Computed values

- Pb$_{2}$NI (R$\bar{3}$m, No. 166): DFT (LDA) mean atomic volume 24.0 Å3/atom
- bcc V: DFT-PBEsol mean atomic volume 13.1 Å3/atom [expt.: volume = 13.86 Å³/atom (diffraction)]
- LaRu$_{3}$Si$_{2}$ (P6/mmm, No. 191), under 4 GPa pressure: DFT-PBE mean atomic volume 16.5 Å3/atom [expt.: LaRu3Si2 (P63/m) at ambient pressure: volume = 16.55 Å³/atom (diffraction)]
- Cd$_{2}$ZnSe$_{3}$ (P3m1, No. 156): MACE-MPA-0 (machine-learned potential) mean atomic volume 28.0 Å3/atom
- Mg$_{4}$Zn$_{3}$O$_{7}$ (R$\bar{3}$m, No. 166), R$\bar{3}$m-type order, 14% pairs of dissimilar atoms: rigid-ion Morse (force field) mean atomic volume 9.3 Å3/atom
- NaLiNb$_{2}$O$_{6}$ (R3, No. 146): MACE-MPA-0 (machine-learned potential) mean atomic volume 12.0 Å3/atom
- tetragonal WSi2 (I4/mmm): DFT-PBEsol mean atomic volume 13.4 Å3/atom [expt.: volume = 13.48 Å³/atom (diffraction)]
- FeCo$_{2}$Ni (P4/mmm, No. 123), under biaxial strain of -1% in the (100) plane: PET-OMat-S (machine-learned potential) mean atomic volume 10.9 Å3/atom